Simulation summary

| formula | space group | case | theory | calculated band gap [eV] | measured |
|---|---|---|---|---|---|
| NaSnP | P6₃mc, hexagonal | - | PBEsol | 0.49 | band gap = 0.95 eV (powder, diffuse reflectance) |
| SnO₂ | P6₃mc, hexagonal | 2D sheet, 1 layer thick | r2SCAN+D3(BJ) | 3.41 | bulk SnO2 (tetragonal): band gap = 3.6 eV (bulk value) |
| Ti₄S₄Te₃Se | - | 2D sheet | PBEsol | 0.00 | - |
| CdZnCl2Br2 | Cm | sheet, 2 layers | PBE0@PBE | 5.31 | - |